{"compound": "Heusler ScPd2Sn", "method": "DFT-PBEsol", "electron-phonon coupling constant λ": 0.754, "electron mean free path λ (300 K) [nm]": 3.381, "measured": "electron–phonon coupling constant 0.52 (polycrystal, by McMillan's formula, inverted McMillan formula from Tc and the Debye temperature)"}